Calculated properties

According to r2SCAN, Fe14AlGe in Pm-3m has a shear modulus of 81 GPa and a Young's modulus of 210 GPa.
At the r2SCAN level, the (30-31) surface of NdVGe3 in P63/mmc shows a surface energy of 1.24 J/m².
According to r2SCAN+rVV10, AcP (actinium phosphide) in #194 has a bulk modulus of 55 GPa.
According to r2SCAN+rVV10, 3R-AgInO$_2$ has a shear modulus of 30 GPa and a Young's modulus of 84 GPa.
According to r2SCAN, the (110) surface of Sr3Bi2O6 in I4/mmm (remark: perhaps lowered by a distortion) has a surface energy of 1.15 J/m².
At the r2SCAN level, ordered Mg$_{0.5}$Zn$_{0.5}$S in #115 shows a formation energy of -1.30 eV per atom.
At the r2SCAN+DMFT at 600 K with a fixed double counting level, the Y-Ni-Zn compound Y$_3$Ni$_2$Zn$_9$ in #71 (double counting: fixed, bands: r2scan, kelvin: 600) shows a magnetic ions' share of the states at the poorer edge of the gap by DMFT, taken as 0 if there is no gap or a wide band sets it of 0.00 %.
At the r2SCAN level, LaV$_3$O$_9$ (lanthanum vanadium oxide) in #11 shows a calculated least direct gap of 2.94 eV.
According to r2SCAN, Sc3Ni2Zn3 in Cmcm has a density of 5.63 g/cm³, an energy above competing phases of 78 meV/atom, a cohesive energy of 3.61 eV/atom and a states at Fermi level of 0.71 per eV per atom.
At the r2SCAN level, LiClO4 in Pnma shows a density of 2.50 g/cm³, an energy above competing phases of 64 meV/atom and a cohesive energy of 3.02 eV/atom. When it is measured, the density is 2.429 g/cm³.
At the r2SCAN+rVV10 level, MgCd2S3 in Cmc21 shows a shear modulus of 17 GPa and a Young's modulus of 47 GPa.
At the strained cells' stresses (r2SCAN+rVV10) level, CsLi2Sb in Pmmn (temperature: 300, carriers: electrons, doping: 19) shows a longitudinal modulus, as AMSET was given it of 32 GPa.
According to r2SCAN+U, Ba$_2$CoO$_4$ (barium cobalt oxide) in #62 has a volume of 16.8 Å³ per atom. As measured, it has a volume of 16.52 Å³/atom (diffraction).
According to r2SCAN, the (0001) surface of FeCo3Ni3 in P63/m has a work function of 4.95 eV.
According to r2SCAN, LaCrO3 in Pnma has a volume of 11.7 Å³ per atom. As measured, it has a volume of 11.71 Å³/atom (298 K, diffraction).
At the r2SCAN+U level, FeAs2O6 in P-31m shows a density of 5.47 g/cm³ and an energy above competing phases of -22 meV/atom.
At the r2SCAN level, the Ru-Ga compound RuGa$_2$ in #70 shows a volume of 14.0 Å³ per atom.
At the r2SCAN level, YCo2Zn10 in Fmmm shows a formation energy of -0.19 eV per atom.
At the the RPA on formation and cohesion (on r2SCAN's orbitals) level, zinc-blende BeS shows a cohesive energy by the RPA of 4.29 eV per atom and a formation energy by the RPA of -1.33 eV per atom. Experimentally, it has a cohesive energy of 199.7 kcal/mol, or 4.33 eV per atom and a formation enthalpy of -233 kJ/mol, or -1.21 eV/atom (298 K, thermochemical tables).
At the AFQMC on cohesion (with the RPA's size correction) level, B$_2$C$_6$Ca in #38 shows a cohesive energy by AFQMC of 6.712 eV per atom and a share of the cohesive energy that comes from correlation of 27 %.
According to r2SCAN, RuIrO$_4$ (ruthenium iridium oxide) in #65 has a shear modulus of 107.7 GPa and a Young's modulus of 287 GPa.
According to r2SCAN, Tb$_2$NiGa$_4$Ge$_2$ (terbium nickel gallium germanide) in #139 has a shear modulus of 55.1 GPa and a Young's modulus of 137 GPa.
According to r2SCAN, CaAgPO4 in Cmcm has a formation energy of -2.40 eV per atom.
At the r2SCAN level, the (10$\bar{1}$2) face of Fe-Co-Al compound Fe$_2$Co$_3$Al in #164 shows a surface energy of 2.61 J/m².
At the r2SCAN level, Ti8Nb in I4/mmm shows a magnetic moment of 0.00 μB per atom.
At the r2SCAN level, the Fe-Co-Al compound FeCo$_2$Al$_8$ in #71 shows a shear modulus of 81 GPa and a Young's modulus of 202 GPa.
At the r2SCAN level, Hf$_2$MnB$_2$ (hafnium manganese boride) in #127 shows a formation energy of -0.65 eV per atom.
At the r2SCAN level, the (111) face of W-Ru-Zn compound WRu$_2$Zn in #225 shows a surface energy of 3.15 J/m².
At the the RPA on the spins' coupling (on r2SCAN+U's orbitals) level, CrO$_6$PtSb in #102 (remark: too small to rank the orders) shows a lead of parallel spins by the RPA of -2 meV per magnetic atom.
At the HSE06 level, SbSe$_2$ in #12 shows a calculated least direct gap of 1.29 eV.
At the the RPA on the bulk modulus (on r2SCAN's orbitals) level, the Ag-Au compound Ag$_2$Au$_3$ in #83 shows a bulk modulus by the RPA of 135 GPa.
According to r2SCAN, the (112) face of Sc$_4$TiN$_5$ (scandium titanium nitride) in #139 has a surface energy of 1.65 J/m².